{"formula": "amorphous GaZnO_x (Ga/Zn = 5/1)", "case": "O atom (neighbours Ga at 1.82 Å (which has 4 O), Ga at 1.97 Å (6 O), Ga at 2.01 Å (4 O); 2.64 Å from the defect) at an O vacancy (charge +1; the missing O was bonded to 3 Ga; nearest metals Ga at 1.9 Å, Ga at 2.1 Å, Ga at 2.2 Å, Zn at 2.9 Å and Ga at 3.0 Å)", "xc": "HSE06 on r2SCAN geometries", "remark": "not checked against measurements; a learned potential made the glass; it may ionize in a larger cell; this form is never the stable one in HSE06", "¹⁷O a_iso [MHz]": -94.0, "principal value of A(¹⁷O) with the smallest magnitude [MHz]": -85.0, "principal ¹⁷O hyperfine coupling constant of intermediate magnitude [MHz]": -85.0, "largest-magnitude principal value of the ¹⁷O hyperfine tensor [MHz]": -112}
{"formula": "Ba2NiSi3", "sg": "P-62m", "xc": "r2SCAN meta-GGA", "unit-cell parameter a [Å]": 11.432, "unit cell dimension c [Å]": 3.887, "experimental value": "a = 11.392, c = 3.938 Å (293 K)"}
{"formula": "S substituting for Si at the coincidence interface of C54 TiSi2(001) with Si-terminated 3C-SiC(111)", "case": "substituting on the most compressed Si site, one solute atom per 0.59 nm², matched at 3:7 surface cells, rotated by 10.7°, SiC strained by 1.6% and 1%, with a the shortest axis and c the longest", "xc": "r2SCAN meta-GGA", "remark": "not checked against measurements; an idealized interface, with no sites tried inside the SiC", "segregation energy relative to a substitutional site in bulk TiSi2 (negative = favorable segregation) [eV]": -0.01}
{"formula": "gas-phase dissociative ionization e⁻ + Sn(NHMe)(NEtMe) → Sn(NHMe)⁺ + NEtMe + 2 e⁻", "xc": "ωB97M-V//ωB97X-D3(BJ)", "remark": "not checked against measurements", "thermodynamic threshold energy at 0 K [eV]": 9.05}
{"formula": "a 3-atom Cu cluster on hydroxylated monoclinic HfO2(-111), with 2.3 terminal OH and 2.3 bridging OH per nm²", "case": "lowest form found, unreacted with the surface", "xc": "r2SCAN+rVV10", "remark": "this method missed its lab check", "average adatom–adatom binding energy per atom of the cluster, isolated-adatom reference (positive = attractive) [eV]": 1.06, "ΔE for detaching one adatom to infinite separation on the surface [eV]": 1.01, "formation energy per atom with respect to bulk metal [eV]": 1.65, "E_bind per atom, free-atom reference (positive = stable) [eV]": 2.48}
{"formula": "β-Ga2O3", "sg": "C2/m", "case": "(C_O + C_O) complex, charge -2, at a 3-fold site of O, Ci but nearly C2h symmetry, local vibrational mode: the highest of 3, shared by the defect's C and C", "xc": "r2SCAN meta-GGA", "remark": "its lab check passed, but had no case like this", "harmonic wavenumber [cm⁻¹]": 902, "harmonic wavenumber for ¹²C → ¹³C isotopic substitution at both C sites of the defect [cm⁻¹]": 867}
{"formula": "CH3C(CH2)CH3(a) → CH3C(CH2)CH2(a) + H(a) on the Si-terminated (110) face of Mo3Si", "xc": "optB88-vdW//rev-vdW-DF2", "remark": "the same calculation in rev-vdW-DF2 missed its lab check", "energy barrier for the surface reaction from the adsorbed initial state [eV]": 0.60, "transition-state level on the energy profile, with the gas-phase reactant as zero [eV]": -0.05}
{"formula": "an O vacancy near the interface of amorphous Al2O3 on amorphous SiO2", "case": "1.7 Å into the amorphous SiO2 from interface 1, at a site bonded to 2 Si, Fermi level at the VBM of amorphous Al2O3, against O2 molecules", "xc": "HSE06 hybrid DFT", "remark": "one site in one model; not converged with the cell's size; not checked against measurements", "ΔHf (q = +2) [eV]": -0.51}
{"formula": "the reaction SiCl2I* → SiCl2* + I* on Si-terminated IrSi(011) (axes b < a < c)", "xc": "rev-vdW-DF2", "remark": "this method missed its lab check", "energy barrier for the surface reaction from the adsorbed initial state [eV]": 0.17}
{"formula": "SiMe2(NMe2)2 adsorbed on hydroxylated wurtzite ZnO(10-10), with 3.0 terminal OH, 3.0 bridging OH and 3.0 H2O per nm²", "case": "coverage 0.75 per nm², intact", "xc": "RPBE-D3//r2SCAN+rVV10", "remark": "not checked against measurements", "binding energy to the surface (negative if bound) [eV]": -0.75}
{"formula": "H2O adsorbed on amorphous SiO2 with 2.1 OSiMe3 and 2.1 OH per nm²", "case": "coverage 0.69 per nm², intact", "xc": "r2SCAN+rVV10", "remark": "not checked against measurements; distant slab atoms move, so it may depend on the cell's size; one small patch, and a learned potential made the glass; the surface is metastable, as it has a lower form", "binding energy to the surface (negative if bound) [eV]": -0.61}
{"formula": "PF3⁻ formation from Ir(PF3)4 by gas-phase DEA with loss of neutral Ir(PF3)3", "xc": "PBE0-D3(BJ)//ωB97X-D3(BJ)", "remark": "not checked against measurements", "thermodynamic threshold energy at 0 K [eV]": 2.09}
{"formula": "a-InGaZnO (In:Ga:Zn = 10:1:1)", "case": "O atom (bonded to 4 In; to 3 In without the defect; 3.42 Å from the defect) at an O vacancy holding one H (charge -1; as H on metal; the missing O was bonded to 2 In and 1 Ga; nearest metals Ga at 2.0 Å, In at 2.7 Å, In at 3.0 Å, In at 3.1 Å and In at 3.4 Å)", "xc": "HSE06 on r2SCAN geometries", "remark": "such values missed their lab check; a learned potential made the glass; it may ionize in a larger cell; metals trap two of the electrons, and in HSE06 such forms are almost never as stable as charge +1; includes a lasting rearrangement of the glass", "NQCC C_Q for ¹⁷O [MHz]": 2.68}
{"formula": "TaN", "sg": "P-6m2", "case": "O_i, ground-state configuration, O adjacent to 3 Ta and 6 N, O2 gas as the O reservoir", "xc": "r2SCAN meta-GGA", "remark": "not checked against measurements", "solution energy E_sol excluding zero-point energy [eV]": 0.11, "ZPE-corrected solution energy [eV]": 0.20}
{"formula": "glassy In2O3", "case": "H atom (of a hydroxyl; nearest O at 0.972 and 2.46 Å; its O has In at 2.24 Å (which has 5 O), In at 2.31 Å (6 O), In at 2.44 Å (5 O)) at interstitial H (charge -1; as a hydroxyl; nearest metals In at 2.6 Å, In at 2.7 Å, In at 2.7 Å, In at 3.2 Å and In at 3.2 Å)", "xc": "r2SCAN meta-GGA", "remark": "such values missed their lab check, which had only other elements; a learned potential made the glass; it may ionize in a larger cell; metals trap two of the electrons, and in HSE06 such forms are almost never as stable as charge +1; includes a lasting rearrangement of the glass", "²H quadrupole coupling constant C_Q [MHz]": 0.284, "quadrupolar asymmetry": 0.03}
{"formula": "β-Si3N4(0001) terminated with 6.0 NH2 and 6.0 NH groups per nm²", "case": "reaction Hf-N-H* + Si2Cl6 → Hf-N-Si(SiCl3)Cl2* + HCl (next cycle's ligand exchange; following N-H* + HfCl4 → N-HfCl3* + HCl and then N-HfCl3* + NH3 → N-HfCl2(NH2)* + HCl and then N-HfCl2(NH2)* + NH3 → N-HfCl(NH2)2* + HCl and then N-HfCl(NH2)2* + NH3 → N-Hf(NH2)3* + HCl; the grafted Hf is bonded to one N and two NH2 of the surface; SiCl3 = trichlorosilyl), 1.50 nm² surface cell", "xc": "r2SCAN+rVV10", "remark": "this method missed its lab check on barriers; a higher saddle may lie on the way; a lower path may exist", "Ea (relative to the adsorbed state) [eV]": 0.53, "TS energy vs. separated reactants [eV]": -1.27, "backward barrier from an intermediate [eV]": 0.04, "overall kinetic barrier for reaction and desorption (largest cumulative climb between any state and a later one) [eV]": 1.22}